DFT results

FePt$_4$Co$_3$ intermetallic (P$\bar{4}$m2, tetragonal), (001) in-plane biaxial strain of -0.75% / DFT-PBEsol / net magnetization 1.14 μB per atom
CaCo2PAs (I4mm) / DFT-PBEsol / net magnetization 0.22 μB per atom
FePtNi$_2$ intermetallic (P4mm, tetragonal) / vdW-DF / net magnetization 1.08 μB per atom
gadolinium orthoferrite perovskite / PBE+U / net magnetization 0.00 μB per atom [experimental value: saturation moment per atom = 0.0098 μB (orthoferrite, in a saturating field, weak ferromagnetic moment of canted antiferromagnet)]
chromium silver cadmium oxide Cr$_3$Ag$_4$CdO$_8$ (R$\bar{3}$m, rhombohedral) / DFT-r2SCAN / net magnetization 0.50 μB per atom
Cr2VAs2I2 (C2/m), -1% biaxial strain in the (001) plane / DFT-PBEsol / net magnetization 1.25 μB per atom
lead iron tin oxide PbFe$_2$SnO$_6$ (P4/mmm, tetragonal), at p = 6 GPa / SCAN / net magnetization 0.72 μB per atom
MnFeB2 (P21/m) / DFT-PBEsol / net magnetization 0.77 μB per atom [experimental value: MnFeB2 (alloy, Pnma): saturation moment per atom = 0.6816 μB (magnetometry)]
MnFeCo4Ni2 (P3m1), +2% biaxial strain in the (0001) plane / WC / net magnetization 1.10 μB per atom
Co$_2$Au intermetallic (P6$_3$/mmc, hexagonal), at p = 6 GPa / SCAN / net magnetization 1.25 μB per atom
chromium sulfide CrS (P6$_3$/mmc, hexagonal) / DFT (LDA) (remark: not the ground state) / net magnetization 1.05 μB per atom
Li$_2$Cr$_3$TeO$_8$ (P6$_3$mc, hexagonal) / PBE+U / net magnetization 0.58 μB per atom